DFT results

With PET-MAD, harmonic, on a structure that the potential relaxed and DFT didn't, we obtain for Na4P2O7 in P2_12_12_1 a lowest optical phonon at Γ (negative if imaginary) by a learned potential of 44 cm⁻¹, a highest phonon at Γ without the LO shift by a learned potential of 1165 cm⁻¹, a lowest phonon among the waves that double the cell (negative if imaginary) by a learned potential of 28 cm⁻¹, a most imaginary phonon (negative, or 0 if there is none) by a learned potential of 0 cm⁻¹, a top of the phonon spectrum by a learned potential of 1187 cm⁻¹ and a mean phonon frequency by a learned potential of 415 cm⁻¹. Calculations on Y4O5Cl2 in R-3m with PET-MAD, harmonic, on a structure that the potential relaxed and DFT didn't yield a lowest optical phonon at Γ (negative if imaginary) by a learned potential of 49 cm⁻¹, a highest phonon at Γ without the LO shift by a learned potential of 579 cm⁻¹, a lowest phonon among the waves that double the cell (negative if imaginary) by a learned potential of 9 cm⁻¹, a most imaginary phonon (negative, or 0 if there is none) by a learned potential of 0 cm⁻¹, a top of the phonon spectrum by a learned potential of 579 cm⁻¹ and a mean phonon frequency by a learned potential of 283 cm⁻¹. Calculations on the La-Ru-Sn compound LaRu4Sn2 in I4/mcm (element: Sn) with PET-MAD, harmonic, on a structure that the potential relaxed and DFT didn't yield a lowest optical phonon at Γ (negative if imaginary) by a learned potential of 59 cm⁻¹, a highest phonon at Γ without the LO shift by a learned potential of 256 cm⁻¹, a lowest phonon among the waves that double the cell (negative if imaginary) by a learned potential of 26 cm⁻¹, a most imaginary phonon (negative, or 0 if there is none) by a learned potential of 0 cm⁻¹, a top of the phonon spectrum by a learned potential of 268 cm⁻¹ and a mean phonon frequency by a learned potential of 135 cm⁻¹. Calculations on the hafnium zirconium hydride Hf4ZrH5 in I-4m2 (element: H) with a learned potential, harmonic, on a structure that the potential relaxed and DFT didn't yield a lowest optical phonon at Γ (negative if imaginary) by a learned potential of 63 cm⁻¹, a highest phonon at Γ without the LO shift by a learned potential of 1374 cm⁻¹, a lowest phonon among the waves that double the cell (negative if imaginary) by a learned potential of 34 cm⁻¹, a most imaginary phonon (negative, or 0 if there is none) by a learned potential of 0 cm⁻¹, a top of the phonon spectrum by a learned potential of 1389 cm⁻¹ and a mean phonon frequency by a learned potential of 701 cm⁻¹. Calculations on Ag4BaTe3 in P4/mmm (element: Ba) with PET-MAD, harmonic (on a structure that the potential relaxed and DFT didn't) yield a lowest optical phonon at Γ (negative if imaginary) by a learned potential of 31 cm⁻¹, a highest phonon at Γ without the LO shift by a learned potential of 134 cm⁻¹, a lowest phonon among the waves that double the cell (negative if imaginary) by a learned potential of 17 cm⁻¹, a most imaginary phonon (negative, or 0 if there is none) by a learned potential of 0 cm⁻¹, a top of the phonon spectrum by a learned potential of 137 cm⁻¹ and a mean phonon frequency by a learned potential of 75 cm⁻¹. With a learned potential, harmonic, on a structure that the potential relaxed and DFT didn't, we obtain for Ni3Pt3SnTe2 in I4mm a lowest optical phonon at Γ (negative if imaginary) by a learned potential of 45 cm⁻¹, a highest phonon at Γ without the LO shift by a learned potential of 234 cm⁻¹, a lowest phonon among the waves that double the cell (negative if imaginary) by a learned potential of 20 cm⁻¹, a most imaginary phonon (negative, or 0 if there is none) by a learned potential of 0 cm⁻¹, a top of the phonon spectrum by a learned potential of 234 cm⁻¹ and a mean phonon frequency by a learned potential of 134 cm⁻¹. With a learned potential, harmonic, on a structure that the potential relaxed and DFT didn't, we obtain for the lanthanum ruthenium germanide LaRu4Ge4 in P4/mmm (element: Ge) a lowest optical phonon at Γ (negative if imaginary) by a learned potential of 85 cm⁻¹, a highest phonon at Γ without the LO shift by a learned potential of 271 cm⁻¹, a lowest phonon among the waves that double the cell (negative if imaginary) by a learned potential of 51 cm⁻¹, a most imaginary phonon (negative, or 0 if there is none) by a learned potential of 0 cm⁻¹, a top of the phonon spectrum by a learned potential of 301 cm⁻¹ and a mean phonon frequency by a learned potential of 170 cm⁻¹. With PET-MAD, harmonic (on a structure that the potential relaxed and DFT didn't), we obtain for the rubidium platinum oxide Rb2PtO in P4/mbm a lowest optical phonon at Γ (negative if imaginary) by a learned potential of 41 cm⁻¹, a highest phonon at Γ without the LO shift by a learned potential of 606 cm⁻¹, a lowest phonon among the waves that double the cell (negative if imaginary) by a learned potential of 4 cm⁻¹, a most imaginary phonon (negative, or 0 if there is none) by a learned potential of 0 cm⁻¹, a top of the phonon spectrum by a learned potential of 704 cm⁻¹ and a mean phonon frequency by a learned potential of 143 cm⁻¹. With a learned potential, harmonic, on a structure that the potential relaxed and DFT didn't, we obtain for the calcium platinum arsenide CaPt3As in P4/nmm (element: Pt) a lowest optical phonon at Γ (negative if imaginary) by a learned potential of 40 cm⁻¹, a highest phonon at Γ without the LO shift by a learned potential of 318 cm⁻¹, a lowest phonon among the waves that double the cell (negative if imaginary) by a learned potential of 37 cm⁻¹, a most imaginary phonon (negative, or 0 if there is none) by a learned potential of 0 cm⁻¹, a top of the phonon spectrum by a learned potential of 319 cm⁻¹ and a mean phonon frequency by a learned potential of 142 cm⁻¹. With a learned potential, harmonic, on a structure that the potential relaxed and DFT didn't, we obtain for the sodium vanadium oxide Na3VO4 in R3c a lowest optical phonon at Γ (negative if imaginary) by a learned potential of 36 cm⁻¹, a highest phonon at Γ without the LO shift by a learned potential of 854 cm⁻¹, a lowest phonon among the waves that double the cell (negative if imaginary) by a learned potential of 59 cm⁻¹, a most imaginary phonon (negative, or 0 if there is none) by a learned potential of 0 cm⁻¹, a top of the phonon spectrum by a learned potential of 915 cm⁻¹ and a mean phonon frequency by a learned potential of 329 cm⁻¹. Calculations on vacancy-ordered double perovskite PdCs2Br6 in Fm-3m with PET-MAD, harmonic (on a structure that the potential relaxed and DFT didn't) yield a lowest optical phonon at Γ (negative if imaginary) by a learned potential of 42 cm⁻¹, a highest phonon at Γ without the LO shift by a learned potential of 252 cm⁻¹, a lowest phonon among the waves that double the cell (negative if imaginary) by a learned potential of 21 cm⁻¹, a most imaginary phonon (negative, or 0 if there is none) by a learned potential of 0 cm⁻¹, a top of the phonon spectrum by a learned potential of 259 cm⁻¹ and a mean phonon frequency by a learned potential of 99 cm⁻¹. In the lab, it shows a highest zone-centre phonon of 255 cm⁻¹ (powder, far-infrared ATR peak). Calculations on CaTiN2 in Pmmn with a learned potential, harmonic, on a structure that the potential relaxed and DFT didn't yield a lowest optical phonon at Γ (negative if imaginary) by a learned potential of 128 cm⁻¹, a highest phonon at Γ without the LO shift by a learned potential of 846 cm⁻¹, a lowest phonon among the waves that double the cell (negative if imaginary) by a learned potential of 72 cm⁻¹, a most imaginary phonon (negative, or 0 if there is none) by a learned potential of 0 cm⁻¹, a top of the phonon spectrum by a learned potential of 876 cm⁻¹ and a mean phonon frequency by a learned potential of 377 cm⁻¹. With a learned potential, harmonic, on a structure that the potential relaxed and DFT didn't, we obtain for the cesium technetium arsenide CsTc2As2 in I4/mmm a lowest optical phonon at Γ (negative if imaginary) by a learned potential of 71 cm⁻¹, a highest phonon at Γ without the LO shift by a learned potential of 305 cm⁻¹, a lowest phonon among the waves that double the cell (negative if imaginary) by a learned potential of 40 cm⁻¹, a most imaginary phonon (negative, or 0 if there is none) by a learned potential of 0 cm⁻¹, a top of the phonon spectrum by a learned potential of 305 cm⁻¹ and a mean phonon frequency by a learned potential of 155 cm⁻¹. With a learned potential, harmonic, on a structure that the potential relaxed and DFT didn't, we obtain for the lithium calcium magnesium arsenide Li5Ca4MgAs5 in R3m a lowest optical phonon at Γ (negative if imaginary) by a learned potential of 58 cm⁻¹, a highest phonon at Γ without the LO shift by a learned potential of 448 cm⁻¹, a lowest phonon among the waves that double the cell (negative if imaginary) by a learned potential of -30 cm⁻¹, a most imaginary phonon (negative, or 0 if there is none) by a learned potential of -30 cm⁻¹ and a top of the phonon spectrum by a learned potential of 476 cm⁻¹. With PET-OMAD, harmonic, on a structure that the potential relaxed and DFT didn't, we obtain for the Ir-Cu-Zn-Al compound Ir3CuZn2Al2 in P4/mmm (element: Cu) a lowest optical phonon at Γ (negative if imaginary) by a learned potential of 72 cm⁻¹, a highest phonon at Γ without the LO shift by a learned potential of 402 cm⁻¹, a lowest phonon among the waves that double the cell (negative if imaginary) by a learned potential of 38 cm⁻¹, a most imaginary phonon (negative, or 0 if there is none) by a learned potential of 0 cm⁻¹, a top of the phonon spectrum by a learned potential of 402 cm⁻¹ and a mean phonon frequency by a learned potential of 190 cm⁻¹. With a learned potential, harmonic, on a structure that the potential relaxed and DFT didn't, we obtain for the potassium tantalum telluride KTaTe2 in R3m (element: Te) a lowest optical phonon at Γ (negative if imaginary) by a learned potential of 100 cm⁻¹, a highest phonon at Γ without the LO shift by a learned potential of 223 cm⁻¹, a lowest phonon among the waves that double the cell (negative if imaginary) by a learned potential of 29 cm⁻¹, a most imaginary phonon (negative, or 0 if there is none) by a learned potential of 0 cm⁻¹, a top of the phonon spectrum by a learned potential of 223 cm⁻¹ and a mean phonon frequency by a learned potential of 133 cm⁻¹.